DFT results

Q: What does PBEsol give for PbSnS2 (lead tin sulfide) in C2/m, monoclinic (remark: doubtful: it relaxed to a cell whose proportions differ from the given one's by over 8%)?
A: The formation energy per atom is -0.51 eV atom⁻¹.

Q: What does PET-OMat-S (machine-learned potential) give for MoW5Si2 (molybdenum tungsten silicide) in P-4m2, tetragonal?
A: The formation energy per atom is -0.09 eV atom⁻¹.

Task: estimate the PET-MAD-S 1.6+D3(BJ) (machine-learned potential) result for an ultrathin sheet of ScBi2SbSe6 in Cm, monoclinic (1 layer thick).
Answer: formation energy per atom -0.71 eV atom⁻¹

Task: estimate the r2SCAN result for Sn3Ge2SiC2 in Pm.
Answer: formation energy per atom 0.68 eV atom⁻¹

Q: What does PBEsol give for CuGaSi2O6 in R3?
A: The formation energy per atom is -2.10 eV atom⁻¹.

Task: estimate the SCAN+rVV10 result for the Ba-Zn-In compound BaZnIn3 in I4mm, tetragonal (remark: doubtful: it includes the strain energy of another functional's geometry).
Answer: formation energy per atom -0.52 eV atom⁻¹

Task: estimate the r2SCAN result for Pb4SnSe4Te in R-3m.
Answer: formation energy per atom -0.58 eV atom⁻¹

Q: What does HSE06 give for Ga2Al2PSb2As in Pmm2, orthorhombic?
A: The formation energy per atom is -0.37 eV atom⁻¹.

Q: What does HSE06 give for Cs2TaBr2Cl2I2 in Fmmm, orthorhombic?
A: The formation energy per atom is -1.47 eV atom⁻¹.

Task: estimate the PBEsol result for copper germanium selenide in Cmc2_1, orthorhombic.
Answer: formation energy per atom -0.22 eV atom⁻¹
In the lab, Cu2GeSe3 (Cc) shows a formation enthalpy of -170 kJ/mol (at 298 K, by electromotive force measurements).

Task: estimate the r2SCAN result for Cs2MoOBr5 in I4mm, tetragonal.
Answer: formation energy per atom -1.67 eV atom⁻¹

Q: What does LAK give for NbCoTe2 (niobium cobalt telluride) in P3m1, trigonal (remark: doubtful: it includes the strain energy of another functional's geometry)?
A: The formation energy per atom is -0.33 eV atom⁻¹.

Task: estimate the MS1 result for Sn2HgO2Cl2 in C2/m, monoclinic.
Answer: formation energy per atom -0.92 eV atom⁻¹

Q: What does r2SCAN give for Zn2SnGeAsSb3 in P1, triclinic?
A: The formation energy per atom is -0.10 eV atom⁻¹.

Task: estimate the r2SCAN result for Ga2Al3P3Sb2 in Imm2, orthorhombic.
Answer: formation energy per atom -0.43 eV atom⁻¹

Q: What does PET-OMat-S (machine-learned potential) give for HfTa3WC5 (hafnium tantalum tungsten carbide) in I4mm, tetragonal?
A: The formation energy per atom is -0.53 eV atom⁻¹.

Q: What does LAK give for BeCd3Se4 (beryllium cadmium selenide) in P-43m, cubic?
A: The formation energy per atom is -0.79 eV atom⁻¹.

Q: What does r2SCAN give for the Ba-Pd-Zn compound BaPdZn2 in Cmcm, orthorhombic?
A: The formation energy per atom is -0.47 eV atom⁻¹.

Task: estimate the MACE-MPA-0 (machine-learned potential) result for chalcopyrite zinc germanium arsenide.
Answer: formation energy per atom -0.17 eV atom⁻¹
Experimentally, ZnGeAs2 (I-42d) has a formation enthalpy of -73.2 kJ/mol.

Q: What does MS2 give for Sr4MoWO8 (strontium molybdenum tungsten oxide) in Cmmm, orthorhombic (remark: doubtful: it includes the strain energy of another functional's geometry)?
A: The formation energy per atom is -2.63 eV atom⁻¹.

Q: What does r2SCAN give for Y6Ni2Li3CuAl6 in P-6, hexagonal (remark: doubtful: it includes the strain energy of another functional's geometry)?
A: The formation energy per atom is -0.38 eV atom⁻¹.

Task: estimate the PET-OMat-S (machine-learned potential) result for SrAgAuSiTe3Se in P1, triclinic.
Answer: formation energy per atom -0.54 eV atom⁻¹

Task: estimate the SCAN result for the Ta-V-Al compound TaVAl6 in P4/mmm, tetragonal (remark: doubtful: it includes the strain energy of another functional's geometry).
Answer: formation energy per atom -0.33 eV atom⁻¹

Task: estimate the PET-OMat-S (machine-learned potential) result for the Ta-Nb-Pt compound Ta5Nb4Pt in P4/mmm, tetragonal.
Answer: formation energy per atom -0.13 eV atom⁻¹

Q: What does r2SCAN give for Sc4Ru3Co in I4/mmm?
A: The formation energy per atom is -0.51 eV atom⁻¹.

Task: estimate the HSE06 result for BaAu2SnSeS3 in P1, triclinic.
Answer: formation energy per atom -0.84 eV atom⁻¹

Task: estimate the PBEsol result for Na2LiMoO3F3 in R3, rhombohedral.
Answer: formation energy per atom -2.48 eV atom⁻¹

Task: estimate the PBEsol result for Cd4ZnSTeSe3 in C2, monoclinic.
Answer: formation energy per atom -0.54 eV atom⁻¹

Q: What does HSE06 give for the Ti-Pt-Zn compound TiPt2Zn2 in C2/m, monoclinic (remark: doubtful: it includes the strain energy of another functional's geometry)?
A: The formation energy per atom is -0.74 eV atom⁻¹.

Q: What does LDA give for Pt5B2 (platinum boride) in C2/c, monoclinic (remark: doubtful: it includes the strain energy of another functional's geometry)?
A: The formation energy per atom is -0.18 eV atom⁻¹.

Task: estimate the PBEsol result for baddeleyite-type hafnium oxide.
Answer: formation energy per atom -3.57 eV atom⁻¹
As measured, it has a formation enthalpy of -1144 kJ/mol (monoclinic).

Task: estimate the PBEsol result for Rh4Ni3PtGe4 in P-43m.
Answer: formation energy per atom -0.35 eV atom⁻¹